Calculated properties

Pt5HgAs (P4/mmm); r2SCAN+rVV10; E_f: -0.14 eV/atom
Lu₃AlO₆ (R3̄); DFT-r2SCAN; magnetic moment: 0.00 Bohr magnetons per atom
LuAlTe (P4/nmm); DFT-PBEsol; theoretical density: 7.73 g cm⁻³; total density of states (TDOS) at E_F: 0.73 per eV per atom
Li₂Sc₃O₅ (C2/m); r2SCAN, from the Fermi surface; ⟨ħω_p⟩: 3.10 eV
rocksalt lutetium monoselenide (Fm3̄m); DFT-PBEsol; maximum-to-minimum directional resistivity ratio: 1.00; ρ_ph(300 K) along the most conductive axis: 34.02 μΩ-cm; resistivity of a square wire of width 8 nm at room temperature: 41.9 μΩ-cm; Drude relaxation time at room temperature: 3.1 fs; Drude plasma frequency ω_p from PBEsol: 6.85 eV; phonon-limited electrical resistivity at 77 K from the Ziman formula: 7.77 μΩ-cm
rock-salt AgCl (Fm-3m); DFT-r2SCAN; electron effective mass: 0.29 mₑ; vs measured: electron mass = 0.431 m_e (polaron mass, cyclotron resonance)
MgBC (P6₃/mmc); DFT-PBEsol; magnetic moment: 0.00 Bohr magnetons per atom
BaCd₂As₂ (P6₃/mmc); r2SCAN+rVV10; computed minimum direct band gap: 0.35 eV; vs measured: BaCd2As2 (P-3m1): band gap = 0.73 eV (powder, photoluminescence)